Calculated properties

According to PBE, CaOsO<sub>2</sub>Se in #123 (P = 3 GPa) has a lattice constant a of 3.880 Å, a lattice constant c of 5.440 Å, a density of 6.922 g/cm³, a mean distance to the nearest neighbour of 2.256 Å, a shortest distance from Ca to its first shell of neighbours of 2.743 Å and a longest distance from Ca to its first shell of neighbours of 2.743 Å.
At the PBE level, ST12 germanium (remark: without LO-TO splitting) shows a top optical phonon of 269 cm⁻¹. Experimentally, Ge (Fd-3m) has a highest zone-centre phonon of 301 cm⁻¹ (Raman spectroscopy).
According to MACE-MPA-0 (machine-learned potential), CoRu<sub>2</sub> in #164 has an energy of formation of 0.17 eV per atom.
At the PET-OMat-S (machine-learned potential) level, Ti<sub>3</sub>W<sub>2</sub>VN<sub>6</sub> in #38 shows a volume of 9.6 Å³ per atom.